Calculated properties

Si11Sn (space group No. 5); DFT (LDA); atomic volume: 20.6 Å³ per atom
Ca2Ag3Ga3 (space group Pm), -1.5% biaxial strain in the (010) plane; PET-OMat-S (machine-learned potential); atomic volume: 21.2 Å³ per atom
O6ScSr2V (space group No. 123); DFT-PBEsol; atomic volume: 12.3 Å³ per atom
GaAlSb2 (space group R3m), -1% biaxial strain in the (0001) plane; PET-OMAD-S+D3(BJ) (machine-learned potential); atomic volume: 27.5 Å³ per atom
delafossite PdCoO2 (space group R-3m), -0.5% uniaxial strain along [11-20]; DFT-PBEsol; atomic volume: 10.0 Å³ per atom
C4PtSnTa4 (space group No. 156); MACE-MPA-0 (machine-learned potential); atomic volume: 15.7 Å³ per atom
N2TaTi (space group No. 123); DFT (LDA); atomic volume: 9.8 Å³ per atom
TaHf2WO8 (space group Cmm2); SevenNet-l3i5 (machine-learned potential); atomic volume: 12.6 Å³ per atom
C2HfTa (space group No. 166); DFT-r2SCAN; atomic volume: 11.7 Å³ per atom
AlO3Ti (space group No. 161), uniaxial strain ε = +2% along [1-100]; SevenNet-l3i5 (machine-learned potential); atomic volume: 9.8 Å³ per atom
AsBiF12Li2 (space group No. 2), +0.8% (001) biaxial strain; DFT-PBE; atomic volume: 14.4 Å³ per atom
Cu (space group Fm-3m), +2% uniaxial strain along [111]; DFT-r2SCAN; atomic volume: 11.6 Å³ per atom [experimental value: unstrained Cu (Fm-3m): volume 11.81 Å³/atom (diffraction)]
Li3PS4 (space group I-42m), -2% uniaxial strain along [110]; RPBE+D3; atomic volume: 19.1 Å³ per atom
InAlGa2O6 (space group R3); DFT-PBEsol; atomic volume: 10.1 Å³ per atom
CuGaSTe (space group Aem2); PET-MAD-S 1.6 (machine-learned potential); atomic volume: 22.9 Å³ per atom
BaBiCl8La (space group No. 5), uniaxial strain ε = +1% along [010]; DFT-PBEsol; atomic volume: 25.8 Å³ per atom